Simulation summary

Compound	Space group	System	Method	Remark	Result	observed
rhombohedral perovskite LaAlO₃	-	interstitial hydrogen (Hᵢ)	PBE0	-	transition level ε(-/+) measured from the VBM 4.69 eV	-
barytocalcite BaCa(CO₃)₂	-	at a temperature of 300 K	r2SCAN	-	lattice thermal conductivity (κl) along [100] 1.5 W m-1 K-1; LTC along the b-axis 1.8 W m-1 K-1; LTC along the c-axis 1.2 W m-1 K-1	-
monoclinic Br4 I2 Mn1 Tl2	C2/m	-	r²SCAN+U+rVV10	-	spin polarisation at the Fermi level -32 %	-
trigonal Ag1 Se2 Tl1	P-31m	-	LAK	-	atomic volume 31.9 Å³/atom	volume = 28.01 Å³/atom (diffraction)
monoclinic B3 La1 O10 Sr4	Cm	at a temperature of 300 K	r2SCAN	-	wavenumber below which vibrational modes carry 50% of the heat current 66 cm⁻¹	-
non-crystalline AsTe (atomic ratio As:Te = 39:61)	-	-	r²SCAN with HSE06's shift	-	calculated optical band gap (Tauc) 0.848 eV; n(1550 nm) 4.002	-
orthorhombic Mo2 Ni1 Pd6	Fmmm	-	r2SCAN	-	T_Curie 50 K; mean-field ordering temperature 58 K; Weiss constant θ 58 K; bandwidth of spin-wave excitations 42 meV	-
hexagonal Cd2 Sm1	P6/mmm	-	r2SCAN	-	E_f -0.40 eV/atom	-
monoclinic Ag2 Al2 S6 Sn1	C2/m	at a temperature of 300 K	r2SCAN	-	four-phonon share of heat-carrying phonon scattering in per cent 16; 100 × κC/(κP + κC) 8	-
rhombohedral Mg3 O8 V2	R-3m	substitutional molybdenum impurity at the vanadium site (Mo(V)), at the allowed chemical potentials that minimize its formation energy	r²SCAN with HSE06 band edges	further charges may be stable	ΔEf(q = +1) with the Fermi energy at the VBM -2.70 eV; ΔEf(q = 0) with the Fermi energy at the VBM 1.23 eV	-
cubic Al1 Ba2 Bi1 O6	Fm-3m	hole transport	HSE06 with spin–orbit coupling	-	Seebeck coefficient (1e+18 cm⁻³ doping, 900 K) 792 uV/K; Seebeck coefficient (1e+19 cm⁻³ doping, 900 K) 647 uV/K; Seebeck coefficient (1e+20 cm⁻³ doping, 900 K) 449 uV/K; Seebeck coefficient (1e+21 cm⁻³ doping, 900 K) 254 uV/K	-
trigonal Au2 Ga2 Sc1 Sr1	P-3m1	-	r2SCAN	-	electric field gradient (EFG) Vzz at gold nuclei 29.7 ×10²¹ V/m²; ηQ(Au) 0.00; Au quadrupolar coupling magnitude 393 MHz; highest Au NQR frequency 196 MHz	-
Ho3Os4Ge13	Pm-3n	-	r2SCAN	-	electric field gradient (EFG) Vzz at osmium nuclei 3.20 ×10²¹ V/m²; ηQ(Os) 0.00; Os quadrupolar coupling magnitude 66.5 MHz; highest Os NQR frequency 33.2 MHz	-
Sc2Ir2O7	Fd-3m	193Ir Mössbauer spectrum	r2SCAN	-	electric quadrupole splitting at the iridium nucleus -1.00 mm/s; electric field gradient (EFG) Vzz at iridium nuclei -6.51 ×10²¹ V/m²; ηQ(Ir) 0.00	-
Mg2GeO4	Fd-3m	neutral Ge vacancy, Ge-rich	r2SCAN	-	ΔEf without atomic relaxation 13.73 eV; total moment difference (final − initial) 2 μB	-
tetragonal Ce1 Mg1 P2 Pd5	P4/mmm	-	r2SCAN	-	electric field gradient (EFG) Vzz at magnesium nuclei 0.10 ×10²¹ V/m²; ηQ(Mg) 0.00; Mg quadrupolar coupling magnitude 0.485 MHz; highest Mg NQR frequency 0.145 MHz; electric field gradient (EFG) Vzz at phosphorus nuclei 7.39 ×10²¹ V/m²; ηQ(P) 0.00	-
orthorhombic Cu1 Ge1 Ir1 S4	Imma	-	HSE06 with spin–orbit coupling	-	undoped Seebeck coefficient at 900 K in the density-of-states scattering model -741 uV/K	-
cubic LaZn(110) on rhombohedral GeTe(11-20)	-	-	r²SCAN+rVV10 with HSE06 band edges	this method failed a lab check: a barrier's change between two metals on one substrate	p-SBH 0.26 eV	-
monoclinic Ag2 Au1 Cs1 Te2	C2/m	197Au Mössbauer spectrum	r²SCAN+rVV10	-	electric quadrupole splitting at the gold nucleus -2.46 mm/s; electric field gradient (EFG) Vzz at gold nuclei -23.1 ×10²¹ V/m²; ηQ(Au) 0.16	-
orthorhombic As2 Rb2 Sn1	Ibam	-	r²SCAN with spin–orbit coupling	The undoped crystal's own electrons and holes change the coefficient by 10 μV/K or more up to 10¹⁸ per cm³ at 900 K, and the second set's often at heavier doping and lower temperature too. Those values hang on the gap, and on giving electrons and holes the same relaxation time. r2SCAN usually makes a gap too narrow. HSE06 gives these bands a gap of 1.59 eV	b-axis Seebeck coefficient αb (undoped, T = 600 K) -140 uV/K; intrinsic Seebeck coefficient along the c axis at 600 K -465 uV/K	-
V6PdAs	Pm-3	-	r2SCAN	-	Weiss constant θ 47 K	-
orthorhombic Cs1 Cu1 Se3 Zr1	Cmcm	hole transport	r²SCAN with spin–orbit coupling	The undoped crystal's own electrons and holes change the coefficient by 10 μV/K or more up to 10¹⁹ per cm³ at 600 K and up to 10¹⁹ at 900 K, and the second set's often at heavier doping and lower temperature too. Those values hang on the gap, and on giving electrons and holes the same relaxation time. r2SCAN usually makes a gap too narrow. HSE06 gives these bands a gap of 0.95 eV	Seebeck coefficient (1e+21 cm⁻³ doping, 300 K) 27 uV/K	-
monoclinic Cl1 Gd1 O4 S1	P2₁/c	at a temperature of 300 K	r2SCAN	-	phononic thermal diffusivity 0.61 mm²/s; heat-capacity-weighted anharmonic linewidth (% of frequency) 3.4	-
monoclinic As1 Cd2 Cl2	P2₁/c	missing chlorine atom (VCl), 4e site (0.42, 0.2, 0.92)	r²SCAN+rVV10 with HSE06 band edges	-	FWHM at room temperature of the luminescence from hole capture by a centre of charge -3 0.39 eV	-
monoclinic Cr2 O8 Pt1	C2/m	-	r²SCAN+rVV10 and r²SCAN	-	polaronic electron mass 1.5 m0; polaron mass for holes 3.1 m0	-
orthorhombic Ag1 Ce1 O8 Pa2	F222	-	r²SCAN shifted to the HSE06 gap	-	coefficient of direct absorption for 589 nm light 16 per μm	-
Ti3Cu4 on AlGaSb2(001)	-	-	r²SCAN with HSE06 band edges	this method failed its lab check	n-SBH 0.25 eV; p-SBH 0.60 eV	-
orthorhombic Fe3 Ir2 Ni1	Cmmm	193Ir Mössbauer spectrum	r2SCAN	-	electric quadrupole splitting at the iridium nucleus 1.18 mm/s; electric field gradient (EFG) Vzz at iridium nuclei 7.62 ×10²¹ V/m²; ηQ(Ir) 0.09	-
tetragonal Cu1 Ga1 Mg2 Se4	I-42m	substitutional manganese impurity at the magnesium site (MnMg), at the allowed chemical potentials that minimize its formation energy	r²SCAN with HSE06 band edges	-	formation energy with the Fermi level at midgap -0.01 eV	-
rhombohedral Co8 Mo1 Zr3	R3m	-	r²SCAN with spin–orbit coupling	-	molybdenum orbital moment m_orb for S ∥ c -0.017 μB; orbital moment of Mo for a-axis magnetisation -0.016 μB	-
orthorhombic Al3 Mn1 Sc4	Pmmm	-	r²SCAN with spin–orbit coupling	-	Mn orbital magnetic moment (spin quantization axis along b) 0.014 μB; manganese orbital moment m_orb for S ∥ c 0.012 μB	-
tetragonal Co1 O6 Rh1 Ta1	P4₂nm	-	r²SCAN+U	-	energy above the hull (EAH) 78 meV per atom; N(EF) 0.06 per eV per atom; band-structure Sommerfeld coefficient γ_band 1.35 mJ/(mol K²); density 7.84 g cm⁻³; DFT+SOC formation energy -1.857 eV/atom	-